Simulation summary

Crystal & Symmetry & Functional & V/N [A^3/atom] & lab value \\
\hline
TaN & Pm-3m & r²SCAN & 13 & TaN (P6/mmm): volume 11.28 Å³/atom (diffraction) \\
B25C6N25 & Cm & HSE06 & 11 & - \\
ZnLi2SiSe4 & Pmn21 & r2SCAN+rVV10 & 22 & - \\
Mg20BaB32 & P6/mmm & r²SCAN & 12 & - \\
BiGaO3 & Cmc21 & r²SCAN & 13 & - \\
Ti4C3Sb2 & P-3m1 & r²SCAN & 15 & - \\
AlSiAs & P3m1 & r²SCAN & 22 & - \\
YTlCs2I6 & P21/c & r2SCAN+rVV10 & 47 & - \\